According to OFR2, trigonal Pt$_3$Se$_4$Te$_2$ (P3m1, no. 156) (+1.6% [11-20] uniaxial strain, lateral dimensions fixed) has a DOS within ~0.2 eV of E$_F$ of 0.320 states/eV per atom.

According to r²SCAN, chalcopyrite CuInS$_2$ (remark: doubtful: it includes the strain energy of another functional's geometry) has a formation energy of -0.65 eV per atom. When it is measured, the formation enthalpy is -221.7 kJ/mol.

At the r2SCAN+D3(BJ) level, triclinic WSeCl$_4$ (P-1, no. 2) (lattice fixed to that of WSCl$_4$) shows a ⟨d$_{NN}$⟩ of 2.273 Å and an average distance from the Se site to its first coordination shell of 2.213 Å.

According to SOGGA, Ge2In2S5 (P-3m1) has a DOS within ~0.2 eV of E$_F$ of 0.192 states/eV per atom.

According to PET-OMat-S (machine-learned potential), trigonal Ta$_5$NbCN$_2$ (P3m1, no. 156) (remark: without LO-TO splitting) has a highest-frequency Γ mode without LO–TO splitting of 623 cm-1.

At the Stillinger-Weber (force field) level, Cd₃SSeTe (#44) shows an average volume per atom of 28.6 Å³ per atom.

At the r²SCAN level, Sr2NiCuAs2 (P-6m2) shows a density of 5.647 g/cc, a ⟨d$_{NN}$⟩ of 2.673 Å, a unit cell dimension a of 4.138 Å, a c-axis length of 8.869 Å and an average nearest-neighbor distance at the 3-coordinate As site of 2.389 Å.

At the HSE level, RbP3 (I4/mcm) shows a computed min. direct gap of 1.962 eV.

According to r2SCAN+SOC, trigonal Na$_2$ThP$_2$ (P-3m1, no. 164) (+4.5% strain applied along the [0001] axis) has an average volume per atom of 25.3 Å³ per atom.

At the mBJ level, rhombohedral CdGaSbTe (R3m, no. 160) shows an effective mass of electrons of 0.06 m_0.

At the r²SCAN level, tetragonal Sc$_6$InAgZn$_4$ (I4/mmm, no. 139) shows a formation energy of -0.43 eV per atom.

According to GGA-PBEsol, BeAg2I4 (I-42m) has a bulk modulus B of 18 GPa.

According to r²SCAN, monoclinic Y$_2$Se$_3$ (C2/m, no. 12) has an average ε$_∞$ of 6.276 and a n$_{avg}$ (long-wavelength limit, mean over directions) of 2.505.

At the r²SCAN level, rhombohedral NaB$_2$NbO$_6$ (R-3, no. 148) shows a density of 3.545 g/cc, a ⟨d$_{NN}$⟩ of 1.543 Å, a unit cell dimension a of 4.907 Å, a c-axis length of 15.73 Å and an average nearest-neighbor distance at the 6-coordinate Na site of 2.475 Å.

According to TM, hexagonal Hf$_2$GeN (P6$_3$/mmc, no. 194) has a formation energy of -1.25 eV per atom.

At the r²SCAN level, L12 TaRh$_3$ shows a DOS within ~0.2 eV of E$_F$ of 0.487 states/eV per atom and an average v$_F$ of 5.593 10⁵ m/s.

At the HSE level, tetragonal Cd$_2$SeTe (I-42d, no. 122) (at 1 GPa) shows an average volume per atom of 31.3 Å³ per atom.

At the r²SCAN level, trigonal Nb$_3$Se$_2$Te$_4$ (P3m1, no. 156) (remark: doubtful: it includes the strain energy of another functional's geometry) shows a formation energy of -0.65 eV per atom.

At the rigid-ion Morse (force field) level, gamma-Mg$_2$GeO$_4$ (-3% strain applied along the [001] axis) (remark: without LO-TO splitting) shows a highest-frequency Γ mode without LO–TO splitting of 888 cm-1. In the lab, unstrained Mg2GeO4 (Fd-3m) shows a highest zone-centre phonon of 777 cm⁻¹ (powder, Raman).

According to r²SCAN, orthorhombic SnPbSi (Imm2, no. 44) (remark: without LO-TO splitting) has a highest-frequency Γ mode without LO–TO splitting of 343 cm-1.

At the GGA-PBEsol level, orthorhombic AlBNP (Pmc2$_1$, no. 26) shows an average volume per atom of 11.5 Å³ per atom.

At the r2SCAN+D3(BJ) level, monoclinic Zn$_3$CdO$_2$S$_2$ (C2, no. 5) shows a formation energy of -1.20 eV per atom.

At the SOGGA level, orthorhombic FeAlGa (Fdd2, no. 43) shows an average volume per atom of 12.5 Å³ per atom.

According to SevenNet-0 (machine-learned potential), monoclinic FeNi$_2$Te$_4$ (C2/m, no. 12) has a Voigt–Reuss–Hill shear modulus of 18.49 GPa, a Young's modulus (Voigt–Reuss–Hill average) of 51.19 GPa, a Hill-averaged Poisson ratio of 0.384, a polycrystalline longitudinal elastic wave velocity v$_l$ of 3.495 km/s, an aggregate shear-wave velocity V$_S$ of 1.517 km/s and a Debye temperature from elastic wave velocities of 187.4 K.